Compound  Space group  System  Method  Remark  Result  measured
BaCa2F6  P-3m1  (10-10) surface, 14.0 Å film  HSE06@PBE  -  electron affinity χ 0.96 eV  -
Al2Ga2As3Sb  Pmm2  -  HSE03  doubtful: it includes the strain energy of another functional's geometry  ΔE_mix vs. Pmm2 Al4As3Sb and Pmm2 Ga4As3Sb 1.583 meV per atom  -
CuAlNCl  P3m1, No. 156  (11-20) face, 8.1 Å film  PBE+D3  -  electron affinity χ 3.76 eV  -
B6N5P  Cm, No. 8  S replacing N (site 3 of 5), 1 in 15  PBEsol  doubtful: it includes the strain energy of another functional's geometry  substitution energy 5.51 eV  -
GaF3 (gallium(III) fluoride)  R-3c, No. 167  (10-10) face, 7.2 Å film  PBE  -  electron affinity χ 5.87 eV  -
CoNi3Si8  Pm-3m, No. 221  neutral Ni-site vacancy, 24-atom cell, from the pure elements  PW91  -  defect formation enthalpy ΔHf 2.38 eV  -
YSc3InN5  I4mm, No. 107  (110) face, 9.2 Å film  HSE06+D3(BJ)  -  electron affinity χ 2.23 eV  -
SnSb (tin antimonide)  P4/mmm, No. 123  -  PW91  -  mean atomic volume 30.2 Å^3/atom  SnSb (Fm-3m): volume 28.79 Å³/atom (diffraction)
ordered GaAs0.25Sb0.75  R3m, No. 160  -  LDA  doubtful  near-Fermi-level density of states (DOS, window half-width ≈ 0.4 eV) 0.045 states/eV per atom  -
Sb2SSeTe  -  freestanding sheet  PBE  doubtful  VBM depth below vacuum 5.29 eV  -
GaAl6BP8  P-42m, No. 111  neutral P-site vacancy (next to 1 B), 32-atom cell  PBE  -  maximum displacement of a host atom from its unrelaxed position 0.573 Å  -
SnMoSe4  P-6m2, No. 187  As replacing Se (next to 3 Mo), 1 in 16  r2SCAN+rVV10  doubtful: it includes the strain energy of another functional's geometry  substitution energy 1.13 eV  -